First-principles data

At the PBE level, hexagonal TlFe$_{3}$Te$_{3}$ (space group P6$_{3}$/m, hexagonal) shows an E$_{f}$ of -0.12 eV per atom.
According to r²SCAN, Lu2MnPt2 (space group Cmce) has an E$_{f}$ of -1.05 eV per atom.
At the PBEsol level, orthorhombic Th$_{2}$GeO$_{6}$ (space group Ccce, orthorhombic) shows an E$_{f}$ of -3.19 eV per atom.
At the r²SCAN level, SrZrF5 (space group C2/c) shows an E$_{f}$ of -3.88 eV per atom.
At the r²SCAN level, monoclinic Y$_{2}$Mo$_{3}$Si$_{4}$ (space group P2$_{1}$/c, monoclinic) shows an E$_{f}$ of -0.69 eV per atom.
At the PBE level, L12 Fe$_{3}$Al (space group Pm-3m, cubic) shows an E$_{f}$ of -0.19 eV per atom. In experiments on Fe3Al (Fm-3m), the formation enthalpy is -78 kJ/mol (assessed experimental data).
At the PBE+U level, rhombohedral BiFeO3 (space group R3c) shows an E$_{f}$ of -1.57 eV per atom.
At the r²SCAN level, tetragonal Ca$_{2}$Zr$_{2}$Co$_{3}$Si$_{3}$ (space group P4/nmm, tetragonal) shows an E$_{f}$ of -0.60 eV per atom.